Calculated properties

| formula | space group | system | experiment | method | remark | e-ph resistivity at 300 K (I ∥ ab) [μΩ·cm] | phonon contribution to the c-axis resistivity at 300 K [μΩ·cm] | λep | electronic mean free path at T = 300 K [nm] |
|---|---|---|---|---|---|---|---|---|---|
| tetragonal RuO2 | P42/mnm, no. 136 | - | resistivity 35 μΩ cm (rutile, 300 K), resistivity 36 μΩ cm (along c, 295 K, AC four-probe) | r²SCAN | - | 30.11 | 36.11 | 0.620 | 5.499 |
| hexagonal ZrPdAl | P63/mmc, no. 194 | using the ZrNiAl cell parameters | - | PBEsol | - | 33.48 | 17.33 | 0.483 | 5.896 |
| ZrRu6P4 | P-6m2 | - | - | r²SCAN | - | 111.0 | 31.55 | 0.522 | 4.497 |
| rhombohedral TiTaAuC | R3m, no. 160 | - | - | r²SCAN | - | 28.60 | 83.10 | 0.195 | 9.665 |
| VTa2 | P-3m1 | on the lattice of VMo2 | - | PBEsol | - | 18.14 | 15.65 | 0.936 | 2.943 |
| hexagonal V4SnC2Se | P-6m2, no. 187 | - | - | r²SCAN | - | 38.84 | 100.3 | 0.719 | 2.995 |
| La2C | P-3m1 | on the lattice of Y2C | - | PBEsol | - | 64.87 | 49.70 | 0.493 | 4.298 |
| TiN | R3m | - | TiN (Fm-3m): resistivity 25 μΩ cm (bulk); TiN (face-centred cubic, Fm-3m): resistivity 25 μΩ cm (298 K) | r²SCAN | doubtful | 43.50 | 69.24 | 0.189 | 9.708 |
| TiTa3Zr2N6 | R32 | - | - | r²SCAN | - | 59.59 | 22.45 | 0.613 | 3.976 |
| trigonal ZrW2Mo2C5 | P3m1, no. 156 | using the TaW2Mo2C5 cell parameters | - | PBEsol | - | 16.67 | 55.75 | 0.406 | 8.960 |
| tetragonal YHfAs | P4/nmm, no. 129 | - | - | r²SCAN | - | 28.42 | 107.6 | 0.366 | 4.619 |
| tetragonal IrAlO4 | I41md, no. 109 | - | - | PBEsol | doubtful | 24.60 | 55.03 | 0.118 | 12.24 |